DFT (PBE) run on orthorhombic Pd2Ga [Pnma] finished: volume = 15.0 Å3/atom; vs lab value: volume = 14.43 Å³/atom (295 K, diffraction)
PBE0 run on rock-salt SrS [Fm-3m] finished: volume = 27.5 Å3/atom; vs lab value: volume = 27.14 Å³/atom (diffraction)
r2SCAN meta-GGA run on wurtz-stannite Cu2CdSiS4 finished: volume = 19.1 Å3/atom; vs lab value: volume = 19.24 Å³/atom (diffraction)
r2SCAN+rVV10 run on A15 trichromium silicide finished: volume = 11.3 Å3/atom; vs lab value: volume = 11.81 Å³/atom (diffraction)
r2SCAN meta-GGA run on RuGa2 [Fddd] finished: volume = 14.0 Å3/atom
r2SCAN meta-GGA run on B2 TiRu [Pm-3m] finished: volume = 14.4 Å3/atom; vs lab value: volume = 14.42 Å³/atom (diffraction)
BEEF-vdW run on pseudo-hollandite TlCr5Se8 finished: volume = 22.5 Å3/atom; vs lab value: volume = 20.76 Å³/atom (diffraction)
DFT (PBEsol) run on Ni2In-type MnPtGa finished: volume = 14.3 Å3/atom; vs lab value: volume = 15.08 Å³/atom (diffraction)
vdW-DF-cx run on rock-salt zirconium nitride [Fm-3m] finished: volume = 11.9 Å3/atom; vs lab value: volume = 11.99 Å³/atom (diffraction)
revPBE+D3 run on chalcopyrite zinc germanium phosphide [I-42d] finished: volume = 19.4 Å3/atom; vs lab value: volume = 20.05 Å³/atom (diffraction)
r2SCAN meta-GGA run on farringtonite magnesium phosphate [P21/c] finished: volume = 12.2 Å3/atom; vs lab value: volume = 10.99 Å³/atom (diffraction)
r2SCAN+D4 run on cubic Pd2ZrGa [Fm-3m] finished: volume = 16.4 Å3/atom